| Formula | Symmetry | System | Method | Remark | Highest Γ-point phonon frequency [cm⁻¹] | lab value |
|---|---|---|---|---|---|---|
| Sr2CsAsI2 | P-6m2, hexagonal | - | DFT (PBEsol) | without LO-TO splitting | 167 | - |
| beta-MgCl2 | - | - | rev-vdW-DF2 | without LO-TO splitting | 344 | - |
| Zn2HgSeTe2 | P3m1, trigonal | (10-10) biaxial strain, ε = +1.5% | PET-OMAD-S (machine-learned potential) | without LO-TO splitting | 205 | - |
| Cd2Fe6CN | P4/mmm, tetragonal | - | SevenNet-0 (machine-learned potential) | without LO-TO splitting | 550 | - |
| rock-salt SnSe | Fm-3m | - | DFT (LDA) | without LO-TO splitting | 45 | - |
| ordered In0.5Ga0.5N | P-4m2, tetragonal | (001) biaxial strain, ε = +0.5% | DFT (PBEsol) | without LO-TO splitting | 607 | - |
| Nb4BCS2 | P-3m1, trigonal | - | SevenNet-0 (machine-learned potential) | without LO-TO splitting | 468 | - |
| ZnN2H4S | P21, monoclinic | - | PET-OMAD-S (machine-learned potential) | without LO-TO splitting | 3322 | - |
| La2TiVO6 | P4/mmm | - | MACE-MPA-0 (machine-learned potential) | without LO-TO splitting | 672 | - |
| TiMoRu2 | P4/mmm | - | PET-OMat-S (machine-learned potential) | without LO-TO splitting | 282 | - |
| AlSc2Cu3O6 | C2/m, monoclinic | - | DFT (PBE) | without LO-TO splitting | 686 | - |
| B1 BaS | - | (001) biaxial strain, ε = +0.5% | DFT (PBEsol) | without LO-TO splitting | 151 | unstrained BaS (Fm-3m): highest zone-centre phonon 150 cm⁻¹ (infrared reflection TO mode) |
| PtGe2 | Pnnm, orthorhombic | - | PET-OMAD-S (machine-learned potential) | without LO-TO splitting | 234 | - |
| CsCl-type AlIr | - | - | DFT (LDA) | without LO-TO splitting | 295 | - |
| PbSrZr2O6 | Fm-3m | - | DFT (LDA) | without LO-TO splitting | 867 | - |
| GeI4 | P-43m | on the lattice of SnI4 | DFT (LDA) | without LO-TO splitting | 238 | - |
| ordered AlSb0.75P0.25 | P-43m, cubic | +3% [111] uniaxial strain, lateral dimensions fixed | DFT (PBEsol) | without LO-TO splitting | 350 | - |
| Ga4Al2P3As3 | P-4m2 | - | SevenNet-0 (machine-learned potential) | without LO-TO splitting | 374 | - |
| BAs | - | two-dimensional structure | DFT (PBEsol) | without LO-TO splitting | 835 | - |
| hexagonal InGaO3 | P63/mmc, hexagonal | - | DFT (PBEsol) | without LO-TO splitting | 648 | - |
| TiSi | Cmmm, orthorhombic | (010) biaxial strain, ε = -1% | optB86b-vdW | without LO-TO splitting | 368 | - |
| Na2BaS2 | P-3m1, trigonal | keeping the BaAg2S2 lattice | DFT (PBEsol) | without LO-TO splitting | 272 | - |
| L21 AlFe2V | - | - | DFT (r2SCAN) | without LO-TO splitting | 394 | - |
| WNi | P4/mmm | - | DFT (PBEsol) | without LO-TO splitting | 225 | - |
| Ru3MoTi2Si3 | Amm2, orthorhombic | - | PET-OMAD-S (machine-learned potential) | without LO-TO splitting | 461 | - |
| B2 TiNi | Pm-3m | - | SevenNet-l3i5 (machine-learned potential) | without LO-TO splitting | 190 | - |
| PtTiS2Se2 | P2/m, monoclinic | - | MACE-MPA-0+D3(BJ) (machine-learned potential) | without LO-TO splitting | 307 | - |
| AlBiSc2O6 | R3, rhombohedral | - | MACE-MPA-0+D3(BJ) (machine-learned potential) | without LO-TO splitting | 643 | - |
| ordered Ga0.5Al0.5Sb | R3m, rhombohedral | - | DFT (PBEsol) | without LO-TO splitting | 316 | - |
| BiCl3 | - | two-dimensional structure | PET-MAD-S 1.6 (machine-learned potential) | without LO-TO splitting | 248 | - |
| NiCoFe4 | Pm, monoclinic | - | MEAM (force field) | without LO-TO splitting | 297 | - |
| rock-salt TiN | - | - | LAK | without LO-TO splitting | 531 | - |